Calculated properties

- KFeO2 (Pbca): DFT (PBE) Fe spin magnetic moment ms 3.20 μB; vs measured: ordered moment = 3.91 μB (for Fe)